Simulation summary

With SevenNet-0 (machine-learned potential), we obtain for Zr6CoZn [Pm-3] (remark: without LO-TO splitting) a highest optical phonon frequency at Γ of 184 cm⁻¹.
Calculations on cubic perovskite potassium niobate (+1% isotropic strain within the (001) plane) with GGA-PBE yield an E(ε) − E(0) of 3.079 meV per atom and an average in-plane stress (tensile positive) of 4.012 GPa.
Calculations on Ni [P63/mmc] with PW91 yield a net spin moment of 0.63 Bohr magnetons per atom. When Ni (fcc, Fm-3m) is measured, the saturation moment per atom is 0.6 μB.
Calculations on tin [P63/mmc] with PET-OMat-S (machine-learned potential) (remark: without LO-TO splitting) yield a highest optical phonon frequency at Γ of 179 cm⁻¹. In experiments on Sn (beta-Sn, body-centred tetragonal, I41/amd), the highest zone-centre phonon is 125.1 cm⁻¹ (300 K, Raman scattering).
Calculations on KPb2PF2 [P-6m2] (P = 2 GPa) with PET-OMat-S (machine-learned potential) yield a V/N of 22.3 Å3/atom.
Calculations on Ca2RuTaO6 [P4/mmm] (P = 12 GPa) with GGA-PBEsol yield a net spin moment of 0.08 Bohr magnetons per atom.
Calculations on HfSiC2 [R3m] with r²SCAN yield a total (electronic + ionic) dielectric constant of 15.3.
Calculations on Ba2SnTiO6 [Fm-3m] with GGA-PBEsol (remark: doubtful: it includes the strain energy of another functional's geometry) yield an enthalpy of formation of -2.77 eV/atom.
With GGA-PBEsol, we obtain for chalcopyrite AgInSe2 [I-42d] (-1% biaxial strain in the (001) plane) a lowest ω_opt(Γ) (< 0 if imaginary) of 25.51 cm⁻¹.
Calculations on Mo4SSeTe6 [P3m1] with rev-vdW-DF2 yield an enthalpy of formation of -0.37 eV/atom.
With DFT-LDA, we obtain for molybdenum(VI) oxide [Cmcm] (remark: doubtful: the gap is so narrow that the bands may be crossed or inverted) a calculated band gap of 0.04 eV. Experimentally, MoO3 (Pnma) has a band gap of 2.9 eV (crystalline).
Calculations on Cs2BiSbO4 [C2] (C2-type order, 100% pairs of dissimilar atoms) with GGA-PBEsol yield an a of 8.191 Å, a unit-cell parameter b of 9.481 Å, a cell length c of 5.785 Å, a calculated density of 5.812 g/cm³ and an average nearest-neighbor distance ⟨dNN⟩ of 2.268 Å.
Calculations on LaTi2S4I [P4/mmm] with GGA-PBEsol yield a calculated band gap of 0.00 eV.
With GGA-PBEsol, we obtain for scandium aluminate [R3c] (remark: without LO-TO splitting) a highest optical phonon frequency at Γ of 700 cm⁻¹.
With rev-vdW-DF2, we obtain for HfNb3Si4 [Pm] a density of states within about 0.2 eV of the Fermi energy of 0.546 states/eV per atom.
Calculations on CdNiO2 [P3m1] with GGA-PBEsol yield a net spin moment of 0.50 Bohr magnetons per atom.
With PBE+D3(BJ), we obtain for WSeTe [P-6m2] (-1.5% isotropic strain within the (0001) plane) an a of 3.333 Å, a cell length c of 13.37 Å, a calculated density of 10.08 g/cm³, an average nearest-neighbor distance ⟨dNN⟩ of 2.623 Å, a distance from selenium to the closest atom in its first coordination shell of 2.545 Å and a longest Se–neighbour distance in the first coordination sphere of 2.545 Å.
Calculations on galena (lead(II) sulfide) with MACE-MPA-0 (machine-learned potential) (remark: doubtful: it includes the strain energy of another functional's geometry) yield an energy difference ΔE with respect to the Cmcm phase of -44.37 meV per atom.
Calculations on Cd2HgZn2S5 [Cm] (-0.5% uniaxial strain along [010]) with GGA-PBE yield an a of 13.42 Å, a unit-cell parameter b of 4.017 Å, a cell length c of 9.980 Å, a calculated density of 5.047 g/cm³, an average nearest-neighbor distance ⟨dNN⟩ of 2.441 Å and a distance from zinc to the closest atom in its first coordination shell of 2.352 Å.
With GGA-PBEsol, we obtain for Pt3NiGeSi3 [Pm] (uniaxially strained by +1% along [001]) a density of states within about 0.2 eV of the Fermi energy of 0.290 states/eV per atom, an E(ε) − E(0) of 0.818 meV per atom and a tension-positive uniaxial stress of 1.766 GPa.
With WC, we obtain for BiRuO3 [R3c] (+1.5% uniaxial strain along [0001]) a calculated band gap of 0.00 eV.
Calculations on Ce2AsO2 [I4/mmm] with revPBE yield a net spin moment of 0.20 Bohr magnetons per atom.
Calculations on MgGeNBi [P3m1] with GGA-PBE yield a V/N of 22.4 Å3/atom.
With PET-OMat-S (machine-learned potential), we obtain for B1 yttrium bismuthide a bulk modulus K of 51 GPa.
Calculations on cubic BaTiO3 [Pm-3m] (-4.5% biaxial strain in the (110) plane) with SevenNet-0 (machine-learned potential) yield a V/N of 12.3 Å3/atom. In experiments on unstrained BaTiO3 (Pm-3m), the volume is 12.89 Å³/atom (diffraction).
With WC, we obtain for SnGe3Si2N8 [Pm] (uniaxially strained by +2.4% along [100]) a conduction-band effective mass of 0.31 m_0.
Calculations on PtNi5Al2 [R-3m] (P = 2 GPa) with GGA-PBE yield a dilatation ΔV/V of -1.052 %.
Calculations on GdIr3 [R-3m] with PET-OMat-S (machine-learned potential) (remark: without LO-TO splitting) yield a highest optical phonon frequency at Γ of 226 cm⁻¹.
Calculations on YSc2Ga2N5 [R-3m] with PET-MAD-S 1.6 (machine-learned potential) yield an elastic stiffness coefficient c44 of 85.65 GPa.
With r2SCANh, we obtain for Ga4SbAs3 [P-43m] a calculated band gap of 0.61 eV. As measured, GaAs0.75Sb0.25 (alloy, F-43m) has a band gap of 1.08 eV (film, 300 K, photoemission).
With r²SCAN, we obtain for In2AsP [P-4m2] (+2.4% isotropic strain within the (001) plane) a V/N of 27.6 Å3/atom.
Calculations on Ga3PAs2 [I-4m2] (on the lattice of Al3PAs2) with DFT-LDA yield a hole effective mass (harmonic mean over directions) of 0.109 m_0.